{"formula": "Ge₂S₃", "sg": "Cmcm, no. 63", "xc": "r2SCAN+rVV10", "average volume per atom [Å3/atom]": 25.2}
{"formula": "Cs₂LaIO₆", "sg": "Fm3̄m, no. 225", "xc": "HSE06", "average volume per atom [Å3/atom]": 16.4}
{"formula": "Nb₄NiP", "sg": "P4/nbm, no. 125", "xc": "r²SCAN", "average volume per atom [Å3/atom]": 15.6}
{"formula": "Cs₂LaF₅", "sg": "I4̄m2, no. 119", "xc": "r²SCAN", "average volume per atom [Å3/atom]": 25.6}
{"formula": "K2NaBP2", "sg": "Immm", "xc": "r²SCAN", "average volume per atom [Å3/atom]": 27.6, "measured": "K2NaBP2 (C2/m): volume = 27.16 Å³/atom (diffraction)"}
{"formula": "Sc3Ir4In", "sg": "Im-3m", "xc": "r²SCAN", "average volume per atom [Å3/atom]": 16.5}
{"formula": "Sn₅O₂(PO₄)₂", "sg": "C2, no. 5", "xc": "r²SCAN", "average volume per atom [Å3/atom]": 17.7}
{"formula": "RbCuZnI₆", "sg": "P2, no. 3", "xc": "r2SCAN+rVV10", "average volume per atom [Å3/atom]": 40.2}
{"formula": "A15 Ta₃Ge", "xc": "r2SCAN+rVV10", "average volume per atom [Å3/atom]": 16.9}
{"formula": "Rh₂MnIn", "sg": "Fm3̄m, no. 225", "xc": "r²SCAN", "average volume per atom [Å3/atom]": 15.3}
{"formula": "BaCdSnAs₂", "sg": "Cmc2₁, no. 36", "xc": "r2SCAN+rVV10", "average volume per atom [Å3/atom]": 30.4}
{"formula": "Ba(BrO3)2", "sg": "Cm", "xc": "optB86b-vdW", "average volume per atom [Å3/atom]": 19.0, "measured": "Ba(BrO3)2 (C2/c): volume = 17.99 Å³/atom (diffraction)"}
{"formula": "Bi₃SbTe₂Se₄", "sg": "R3m, no. 160", "xc": "r2SCAN+rVV10", "average volume per atom [Å3/atom]": 30.4}
{"formula": "SrTl2Ga2", "sg": "I4/mmm", "xc": "r²SCAN", "average volume per atom [Å3/atom]": 26.3}
{"formula": "SrTh(PO₄)₂", "sg": "P1̄, no. 2", "xc": "r²SCAN", "average volume per atom [Å3/atom]": 12.5}
{"formula": "Mg₂RuH₆", "sg": "C2/m, no. 12", "xc": "r²SCAN", "average volume per atom [Å3/atom]": 8.1}
{"formula": "BiB2O4F", "sg": "Cm", "xc": "HSE06", "average volume per atom [Å3/atom]": 16.3, "measured": "BiB2O4F (P32): volume = 10.52 Å³/atom (diffraction)"}
{"formula": "PdBrF", "sg": "P2₁, no. 4", "xc": "rev-vdW-DF2", "average volume per atom [Å3/atom]": 20.4}
{"formula": "rock-salt HfN", "sg": "Fm-3m", "xc": "r²SCAN", "average volume per atom [Å3/atom]": 11.6, "measured": "volume = 11.53 Å³/atom (diffraction)"}
{"formula": "Rb2TlPb3F9", "sg": "P31m", "xc": "r²SCAN", "average volume per atom [Å3/atom]": 19.5}
{"formula": "LaAcF₆", "sg": "P6̄m2, no. 187", "xc": "r²SCAN", "average volume per atom [Å3/atom]": 14.5}
{"formula": "CaFe₂P₂", "sg": "I4/mmm, no. 139", "xc": "PBEsol", "average volume per atom [Å3/atom]": 13.8, "measured": "volume = 14.84 Å³/atom (diffraction)"}
{"formula": "Ta₂Si₂N₅", "sg": "P6̄m2, no. 187", "xc": "r2SCAN+rVV10", "average volume per atom [Å3/atom]": 11.1}
{"formula": "ZnP₂S₃", "sg": "P1̄, no. 2", "xc": "r2SCAN+rVV10", "average volume per atom [Å3/atom]": 21.6}
{"formula": "LuCuTe₂", "sg": "P2₁/m, no. 11", "xc": "r2SCAN+rVV10", "average volume per atom [Å3/atom]": 26.4}
{"formula": "Li₂BrO₂(ClO₂)", "sg": "Cm, no. 8", "xc": "r2SCAN+rVV10", "average volume per atom [Å3/atom]": 15.5}
{"formula": "SrMg₂Cd", "sg": "Fm3̄m, no. 225", "xc": "PBEsol", "average volume per atom [Å3/atom]": 25.3}
{"formula": "KTe₃", "sg": "Amm2, no. 38", "xc": "r2SCAN+rVV10", "average volume per atom [Å3/atom]": 34.8}
{"formula": "Na₃TbCl₆", "sg": "R3, no. 146", "xc": "r²SCAN", "average volume per atom [Å3/atom]": 26.2}
{"formula": "Y₄Ir₄B₇", "sg": "P1, no. 1", "xc": "r²SCAN", "average volume per atom [Å3/atom]": 13.3}
{"formula": "MgZn(SeO3)2", "sg": "P21/c", "xc": "r²SCAN", "average volume per atom [Å3/atom]": 11.4}
{"formula": "RbScO₂", "sg": "I4̄2d, no. 122", "xc": "HSE06", "average volume per atom [Å3/atom]": 19.2, "measured": "RbScO2 (P63/mmc): volume = 14.63 Å³/atom (diffraction)"}